Within r2SCAN, ordered CdS0.8Se0.2 in Cm (+1.5% uniaxial strain along [010]) is found to have a V/N of 26.1 Å³ per atom.

Ga4Al3PAs6 in R3m (+3% uniaxial strain along [0001]) was studied in PBEsol, where its V/N equals 22.8 Å³ per atom.

Within PET-MAD-S 1.6 (machine-learned potential), Zr3C2 in P-3m1 (-0.75% biaxial strain in the (11-20) plane) is found to have a V/N of 15.8 Å³ per atom.

Within PBEsol, ordered Cs0.5K0.5RbTe in P-3m1 is found to have a V/N of 41.5 Å³ per atom.

Within PBEsol, ordered Mg0.4Zn0.6O in I4/mmm is found to have a V/N of 9.6 Å³ per atom.

CsOsF6 (caesium hexafluoroosmate(V)) in R-3m was studied in MACE-MPA-0 (machine-learned potential), where its V/N equals 20.8 Å³ per atom.

Within HSE06+D3, GaBr2I in C2/m is found to have a V/N of 41.0 Å³ per atom.

Within PET-OMat-S (machine-learned potential), CoNi2Ga3 in P4/mmm is found to have a V/N of 12.2 Å³ per atom.

Within r2SCAN, YInS2 in R-3m is found to have a V/N of 25.7 Å³ per atom.

Within vdW-DF2, MnP-type vanadium(II) sulfide (+0.5% biaxial strain in the (001) plane) is found to have a V/N of 15.4 Å³ per atom. In the lab, unstrained VS (Pnma) shows a volume of 14.11 Å³/atom (diffraction).

Tl2MoO2S2 in C2/c was studied in HSE06, where its V/N equals 26.2 Å³ per atom.

Within PBEsol, BaTa2As2O11 in R-3m (+1.2% biaxial strain in the (11-20) plane) is found to have a V/N of 15.7 Å³ per atom.

Within HSE06, HfTaNbC2 in Imm2 (-1% biaxial strain in the (001) plane) is found to have a V/N of 13.5 Å³ per atom.

Sc4N3 in I4/mmm was studied in r2SCAN, where its V/N equals 13.1 Å³ per atom.

Within r2SCAN, CoMoF6 in R-3 (remark: not the ground state) is found to have a V/N of 13.3 Å³ per atom.

ordered Sn0.5Ge0.5 in P3m1 (+1.5% biaxial strain in the (11-20) plane) was studied in PBEsol, where its V/N equals 29.2 Å³ per atom.

Within PBEsol, Y2ZnIn in I4/mmm is found to have a V/N of 23.8 Å³ per atom.

Within r2SCAN+rVV10, ordered Sn0.4Ge0.6 in C2/m is found to have a V/N of 27.1 Å³ per atom.

3R-WS2 in R3m (+1.2% uniaxial strain along [1-100]) was studied in r2SCAN+rVV10, where its V/N equals 18.2 Å³ per atom. Experiment gives unstrained WS2 (R3m) a volume of 17.74 Å³/atom (diffraction).

ordered SnTe0.75S0.5Se0.75 in Cm was studied in r2SCAN+D3(BJ), where its V/N equals 28.0 Å³ per atom.

HgZn5Te6 in P3m1 was studied in WC, where its V/N equals 28.9 Å³ per atom.

Within PBEsol, PtAg3 in Pm-3m is found to have a V/N of 16.1 Å³ per atom.

Within vdW-DF2, Bi2Te3 (dibismuth tritelluride) in C2/m is found to have a V/N of 40.9 Å³ per atom. Experimentally, Bi2Te3 (R-3m) has a volume of 33.87 Å³/atom (diffraction).

ordered LaPtSb0.5As0.5 in C2/m was studied in MACE-MPA-0 (machine-learned potential), where its V/N equals 24.5 Å³ per atom.

ordered Cs1.5Rb0.5Te in P-4m2 was studied in PET-OMAD-S (machine-learned potential), where its V/N equals 54.9 Å³ per atom.

Within r2SCAN, Rb2TlInO4 in P2/m (-2% biaxial strain in the (010) plane) is found to have a V/N of 15.8 Å³ per atom.

NbS (niobium(II) sulfide) in Cm was studied in PBEsol, where its V/N equals 16.1 Å³ per atom. In the lab, NbS (P-6m2) shows a volume of 15.55 Å³/atom (diffraction).

Within rev-vdW-DF2, ordered Cd0.25Hg0.5Zn0.25Te in Amm2 is found to have a V/N of 33.9 Å³ per atom.

Within HSE06, ordered Ga0.25Al0.75As0.75Sb0.25 in Amm2 is found to have a V/N of 24.5 Å³ per atom.

Within HSEsol, AlTlBi2 in I-42d is found to have a V/N of 34.9 Å³ per atom.

Within HSE06, Zr2AuZn in I4/mmm is found to have a V/N of 19.0 Å³ per atom.

Within r2SCAN, beta-beryllium monoxide (-2% uniaxial strain along [110]) is found to have a V/N of 7.0 Å³ per atom. In the lab, unstrained BeO (P42/mnm) shows a volume of 6.97 Å³/atom (diffraction).